GGA-PBE run on cubic BAs (F-43m, cubic), (001) in-plane biaxial strain of +0.5% finished: mean atomic volume = 14.1 Å^3/atom [experiment: unstrained BAs (F-43m): volume = 13.63 Å³/atom (diffraction)]
GGA-PBEsol run on tetragonal KCdSb (P4/nmm, tetragonal) finished: mean atomic volume = 31.1 Å^3/atom
GGA-PBE run on Li5AgCl6 (P-3m1) finished: electron effective mass m* = 0.75 m_0
GGA-PBEsol run on tetragonal Rb2PdBr4 (P4/mmm, tetragonal) finished: bulk modulus K = 11 GPa
DFT-LDA run on orthorhombic SnGe2O6 (C222, orthorhombic), in the unit cell of SnSi2O6 finished: calculated energy gap = 2.77 eV
GGA-PBE run on monoclinic ordered Mg0.5Zn0.5O (Cm, monoclinic) finished: lattice parameter a = 10.46 Å, length of lattice vector b = 6.582 Å, c lattice constant = 7.725 Å, ρ_calc = 4.122 g/cc, average nearest-neighbour interatomic distance = 1.990 Å, conventional-cell β = 132.5 degrees
GGA-PBE run on Hf2Ta5C7 (I4/mmm), +1% uniaxial strain along [110] finished: average transverse strain = -0.145 %
Tersoff (force field) run on monoclinic ordered Si0.5Ge0.5 (Cm, monoclinic), (010) in-plane biaxial strain of -1% finished: mean atomic volume = 21.0 Å^3/atom
r2SCAN+D3(BJ) run on orthorhombic AlB3N3Sb (Pmm2, orthorhombic) finished: mean atomic volume = 12.8 Å^3/atom
HSE06@PBE run on Nb2O5 (Pmm2) finished: calculated smallest valence-to-conduction band gap at the same k-point = 3.967 eV [experiment: Nb2O5 (orthorhombic, Pbam): band gap = 3.5 eV]
GGA-PBEsol run on CuAl5 (P-3m1), -3% uniaxial strain along [0001] finished: lattice parameter a = 2.848 Å, c lattice constant = 26.05 Å, ρ_calc = 3.602 g/cc, average nearest-neighbour interatomic distance = 2.680 Å, minimum distance from Al to its nearest neighbors = 2.552 Å, maximum first-shell Al–neighbour separation r_max = 2.848 Å
r²SCAN run on monoclinic Cu2TaCo3 (Cm, monoclinic) finished: DOS within ~0.4 eV of E_F = 0.779 states/eV per atom, spin polarization ratio near the Fermi energy = -29.15 %, highest spin moment of any atom = 1.627 μB
DFT-LDA run on KNO3 (Pmmn), started as P21/m finished: ρ_calc = 2.750 g/cc, average nearest-neighbour interatomic distance = 1.544 Å, lattice parameter a = 4.930 Å, length of lattice vector b = 5.336 Å, c lattice constant = 4.642 Å, shortest interatomic distance involving K = 2.702 Å [experiment: KNO3 (niter, orthorhombic, Pnma): density = 2.1 g/cm³]
GGA-PBE run on delta′-NbN (P63/mmc), at 15 GPa finished: DOS within ~0.2 eV of E_F = 0.193 states/eV per atom, Fermi velocity averaged over the Fermi surface = 4.807 10⁵ m/s, Drude plasma energy ħω_p averaged over directions = 3.485 eV, ω_p (basal plane) = 3.256 eV, Drude plasma energy ħω_p along the c axis = 3.901 eV, direction-averaged resistivity scaling figure of merit (ρ_0λ) = 20.85 10⁻¹⁶ Ω m² [experiment: NbN (Fm-3m): plasma energy = 8.89 eV (film, Drude-Lorentz fit to a published dielectric function), plasma energy = 7.17 eV (film, 295 K, Drude-Lorentz fit to published optical spectra), plasma energy = 10.6 eV (film, ellipsometry)]
WC run on FeCu (P4/mmm) finished: heat of formation = 0.08 eV/atom [experiment: FeCu (alloy, Fm-3m): formation enthalpy = 0.1347 eV/atom (DSC heat of decomposition into Fe and Cu)]
MEAM (force field) run on B2 CoFe, 3 GPa (remark: without LO-TO splitting) finished: maximum zone-center phonon frequency (no LO-TO splitting) = 294 cm⁻¹
GGA-PBE run on ZrReSi (P-62m) finished: DOS within ~0.2 eV of E_F = 0.267 states/eV per atom
PBE+U run on Na2Li3VO5 (C2/c) finished: heat of formation = -2.21 eV/atom
DFT-LDA run on hexagonal Rb6AuCuO2 (P-6m2, hexagonal) finished: calculated energy gap = 1.05 eV
revPBE+D3 run on orthorhombic ordered Mg0.75Zn0.25O (Cmmm, orthorhombic) (remark: doubtful: it includes the strain energy of another functional's geometry) finished: heat of formation = -2.33 eV/atom
PBE+D3 run on rhombohedral ordered InGa0.5Al0.5O3 (R3, rhombohedral) finished: mean atomic volume = 11.2 Å^3/atom
rev-vdW-DF2 run on tetragonal HgBr (I4/mmm, tetragonal), uniaxially strained by +1.6% along [100], zero transverse strain finished: electron effective mass m* = 0.32 m_0
GGA-PBEsol run on cubic IrPt (Pm-3m, cubic) finished: mean atomic volume = 14.8 Å^3/atom
GGA-PBE run on monoclinic Ag2PdP2O7 (C2/c, monoclinic) finished: mean atomic volume = 14.4 Å^3/atom [experiment: volume = 13.71 Å³/atom (293 K, diffraction)]